Simulation summary

[rigid-ion Morse (force field)] delafossite CuAlO2 in R-3m, -0.5% biaxial strain in the (0001) plane: V/N = 10 Å^3/atom [lab value: unstrained CuAlO2 (R-3m): volume = 10.04 Å³/atom (diffraction)]
[DFT (PBE)] K2ICl in P4/mmm: V/N = 40 Å^3/atom
[r2SCAN meta-GGA] rutile-type iridium dioxide: V/N = 11 Å^3/atom [lab value: volume = 10.68 Å³/atom (diffraction)]
[SCAN] L12 Pt3Sn in Pm-3m, P = 9 GPa: V/N = 15 Å^3/atom [lab value: Pt3Sn (Pm-3m) at ambient pressure: volume = 16.00 Å³/atom (diffraction)]
[DFT (PBEsol)] zinc-blende ZnS in F-43m: V/N = 19 Å^3/atom [lab value: volume = 19.78 Å³/atom (diffraction)]
[DFT (PBEsol)] HfNbCN in P3m1: V/N = 11 Å^3/atom
[DFT (PBEsol)] AlB2-type scandium diboride: V/N = 10 Å^3/atom [lab value: volume = 10.08 Å³/atom (diffraction)]
[PET-OMAD-S (machine-learned potential)] ScAlN2 in P3m1, +2.4% biaxial strain in the (0001) plane: V/N = 12 Å^3/atom
[PBE+SOC] wurtzite InN in P63mc: V/N = 16 Å^3/atom [lab value: volume = 15.39 Å³/atom (diffraction)]
[PET-OMAD-S (machine-learned potential)] Ru3Pt in P-6m2: V/N = 14 Å^3/atom
[PET-OMAD-S (machine-learned potential)] thallium bismuth disulfide in R-3m: V/N = 26 Å^3/atom [lab value: volume = 26.59 Å³/atom (295 K, diffraction)]
[DFT (PBEsol)] BGa2AlN4 in P-42m: V/N = 10 Å^3/atom
[DFT (PBE)] rutile magnesium difluoride in P42/mnm, P = 6 GPa: V/N = 11 Å^3/atom [lab value: MgF2 (P42/mnm) at ambient pressure: volume = 10.88 Å³/atom (diffraction)]
[DFT-LDA] HgF2 in Fm-3m: V/N = 14 Å^3/atom [lab value: volume = 14.17 Å³/atom (diffraction)]
[Tersoff (force field)] lonsdaleite elemental silicon, P = 4 GPa: V/N = 19 Å^3/atom [lab value: Si (Fd-3m) at ambient pressure: volume = 20.02 Å³/atom (diffraction)]
[MACE-MPA-0 (machine-learned potential)] RuNi in R-3m: V/N = 13 Å^3/atom
[PW91] BN in F-43m, +1% biaxial strain in the (111) plane: V/N = 6 Å^3/atom [lab value: unstrained BN (F-43m): volume = 5.91 Å³/atom (diffraction)]
[CHGNet 0.3.0 (machine-learned potential)] Si2GeSn in P-4m2, -2% equibiaxial strain in (001): V/N = 25 Å^3/atom
[DFT-LDA] TiMo3 in P4/mmm: V/N = 15 Å^3/atom
[r2SCAN meta-GGA] rock-salt barium sulphide in Fm-3m: V/N = 33 Å^3/atom [lab value: volume = 32.58 Å³/atom (diffraction)]
[revTPSS] CaF2 in Fm-3m: V/N = 14 Å^3/atom [lab value: volume = 13.59 Å³/atom (298 K, diffraction)]
[DFT (PBEsol)] rhombohedral BaTiO3 in R3m: V/N = 13 Å^3/atom [lab value: volume = 12.84 Å³/atom (diffraction)]
[DFT (PBE)] W7Nb in Pm-3: V/N = 17 Å^3/atom
[rev-vdW-DF2] cuprite (dicopper oxide), -1.5% equibiaxial strain in (001): V/N = 13 Å^3/atom [lab value: unstrained Cu2O (Pn-3m): volume = 12.97 Å³/atom (diffraction)]
[r2SCAN meta-GGA] Nb4CN2 in I4/mmm: V/N = 12 Å^3/atom
[TPSS] Ag in Fm-3m: V/N = 17 Å^3/atom [lab value: volume = 16.87 Å³/atom (diffraction)]
[DFT (PBEsol)] Hg4TeS3 in P-43m: V/N = 28 Å^3/atom
[DFT (PBE)] BeNi in Pm-3m: V/N = 9 Å^3/atom
[AM05] AuAg2Pd in P-6m2: V/N = 16 Å^3/atom
[PET-MAD-S 1.6 (machine-learned potential)] Zn2STe in R3m: V/N = 24 Å^3/atom
[DFT (PBEsol)] ZrTaNb2N4 in P-6m2: V/N = 11 Å^3/atom
[DFT (PBEsol)] HfNiSi in F-43m: V/N = 16 Å^3/atom